{"formula": "wolframite-type MgMoO4", "sg": "P2/c", "xc": "HSE06 hybrid DFT", "static dielectric constant κ": 14.7, "experimental value": "MgMoO4 (C2/m): static permittivity 7.07 (ceramic, at microwave frequency)"}
{"formula": "diamond-cubic germanium", "xc": "r2SCAN+D3", "static dielectric constant κ": 16.9, "experimental value": "static permittivity 16 (roughly, at room temperature)"}
{"formula": "CdCl2-type nickelous chloride", "sg": "R-3m, no. 166", "xc": "HSE06 hybrid DFT", "static dielectric constant κ": 4.7}
{"formula": "chalcopyrite ZnSiP2", "sg": "I-42d", "xc": "HSE06 hybrid DFT", "static dielectric constant κ": 10.6, "experimental value": "static permittivity 11.2"}
{"formula": "B1 rubidium iodide", "xc": "HSEsol", "static dielectric constant κ": 5.1, "experimental value": "static permittivity 4.9"}
{"formula": "scheelite-type lead tungsten oxide", "xc": "revPBE", "static dielectric constant κ": 56.8, "experimental value": "static permittivity 21.4 (ceramic, microwave frequency)"}
{"formula": "rhombohedral diantimony tritelluride", "sg": "R-3m, no. 166", "xc": "r2SCAN+D3", "static dielectric constant κ": 157.0, "experimental value": "static permittivity 36.5 (along c)"}
{"formula": "Mn4Nb2O9", "sg": "P-3c1, no. 165", "xc": "PBE+U", "static dielectric constant κ": 20.6, "experimental value": "static permittivity 16 (ordered corundum-type, ceramic, at microwave frequencies)"}
{"formula": "alpha-CsCl", "sg": "Pm-3m", "xc": "PBE0", "static dielectric constant κ": 9.0, "experimental value": "static permittivity 7.2 (table mostly at 300 K)"}
{"formula": "calcite-type magnesium carbonate", "xc": "HSE06 hybrid DFT", "static dielectric constant κ": 6.7, "experimental value": "static permittivity 8.1 (291 K, at 0.2 MHz)"}
{"formula": "B1 rubidium bromide", "xc": "HSE06+D3", "static dielectric constant κ": 4.6, "experimental value": "static permittivity 5 (at 2 MHz)"}
{"formula": "hexagonal yttrium indate", "sg": "P6_3cm, no. 185", "xc": "HSE06 hybrid DFT", "static dielectric constant κ": 12.7, "experimental value": "static permittivity 10 (295 K, impedance spectroscopy)"}